{"formula": "Cd2Hg2SeTe3", "sg": "Cm, no. 8", "case": "shear strain of +3.38% between the [100] and [010] directions", "xc": "Stillinger-Weber (force field)", "energy difference ΔE with respect to the unstrained lattice [meV/atom]": 2.028, "shearing stress [GPa]": 0.594}
{"formula": "antifluorite Mg2Sn", "sg": "Fm-3m", "xc": "DFT (PBE)", "volume [Å³/atom]": 26.5, "measured": "volume 25.80 Å³/atom (diffraction)"}
{"formula": "ScInO3", "sg": "R-3", "case": "+0.5% biaxial strain in the (0001) plane", "xc": "DFT (PBEsol)", "static dielectric constant κ": 13.8}
{"formula": "potassium silver indium sulfide (KAgIn2S4)", "sg": "I-4, no. 82", "xc": "DFT-LDA", "calculated smallest direct gap [eV]": 0.839}